Within DFT-PBE, RbCl (Pm-3m, #221) (-1% biaxial strain in the (110) plane) is found to have an atomic volume of 31.8 Å^3/atom. Measurements on unstrained RbCl (Fm-3m) find a volume of 35.63 Å³/atom (diffraction). Mn3WBa4O12 (Im-3m, #229) was studied in PBE+U, where its largest local magnetic moment (spin contribution) equals 3.830 μ_B.